When LaFeSi (space group P4/nmm, #129) (uniaxial strain ε = -0.5% along [110]) is calculated with PBEsol (remark: without LO-TO splitting), the highest Γ-point phonon frequency is 393 1/cm.

We ran LDA on HfSSe (space group P3m1) (+0.5% biaxial strain in the (0001) plane) (remark: without LO-TO splitting) and found that its highest Γ-point phonon frequency is 302 1/cm.

We ran SevenNet-0+D3(BJ) (machine-learned potential) on MgHg₃Se₄ (space group Pm, #6) (remark: without LO-TO splitting) and found that its highest Γ-point phonon frequency is 271 1/cm.

When BiSb₃Se₃Te₃ (space group R3m, #160) is calculated with SevenNet-0+D3(BJ) (machine-learned potential) (remark: without LO-TO splitting), the highest Γ-point phonon frequency is 171 1/cm.

We ran PBEsol on cubic barium chloride (space group Fm3̄m, #225) (remark: without LO-TO splitting) and found that its highest Γ-point phonon frequency is 164 1/cm.

We ran PBE+U on K₂LiSb (space group Cmcm, #63) (remark: without LO-TO splitting) and found that its highest Γ-point phonon frequency is 435 1/cm.

When RbKO (space group P4/nmm, #129) is calculated with MACE-MPA-0 (machine-learned potential) (remark: without LO-TO splitting), the highest Γ-point phonon frequency is 331 1/cm.

We ran PET-OMAD-S (machine-learned potential) on scandium nitride (space group P6₃mc, #186) (at the lattice parameters of InN) (remark: without LO-TO splitting) and found that its highest Γ-point phonon frequency is 507 1/cm. When ScN (Fm-3m) is measured, the highest zone-centre phonon is 340.7 cm⁻¹ (film, spectroscopic ellipsometry).